α-trisilicon tetranitride [#159], cerium-for-silicon substitution (site 2 of 2), 1 in 12 by PBE+D3(BJ) => calculated widest gap near the Fermi level 1.757 eV, calculated gap between filled and empty levels 1.757 eV [lab value: undoped Si3N4 (P31c): optical gap 5.6 eV (powder, diffuse reflectance edge)]
alpha-elemental tin(110) surface, 11.6 Å film, hydrogen-capped by GGA-PBEsol => surface energy relative to the bulk and H2 molecules 0.482 J/m²
Fe₂CoNi [#123], lithium-for-nickel substitution, 25% Li by MS2 => density of states within about 0.4 eV of the Fermi level 0.714 states/eV per atom, spin polarisation near the Fermi level -60.63 %, net spin moment of the cell 32.28 μB, largest spin moment on one atom 2.854 μB
AlBCO [#156], sheet, 5 layers by rev-vdW-DF2 => mean distance to the nearest neighbour 1.712 Å, height between the outermost atoms 25.37 Å, mean spacing of the layers 5.641 Å
Co₂ZrSi₂(100) surface [#139], 5.6 Å film by revPBE => work function 4.37 eV
3R-moly disulfide, sheet, 3 layers by HSE06@PBE => calculated band gap 1.51 eV
chalcopyrite silver indium disulfide(110) surface [#122], 6.3 Å film by GGA-PBE => ionization potential 5.87 eV
C54 titanium disilicide by GGA-PBEsol => volume 13.8 Å³ per atom [lab value: volume 14.14 Å³/atom (diffraction)]
beta-GaSe [P63/mmc] by r²SCAN (remark: doubtful: it includes the strain energy of another functional's geometry) => formation energy -0.69 eV per atom [lab value: GaSe (phase not stated): formation enthalpy -161.2 kJ/mol]
Li2Fe3VO8 [P63mc], neutral Fe vacancy, 28-atom cell, from the pure elements by GGA-PBEsol => formation energy 1.84 eV
galena (lead monosulfide) by GGA-PBE => calculated widest gap near the Fermi level 0.503 eV, calculated gap between filled and empty levels 0.503 eV [lab value: band gap 0.41 eV (powder, diffuse reflectance)]
Co2GeSi [P21], (100) surface, 13.6 Å film by GGA-PBE => work function 4.50 eV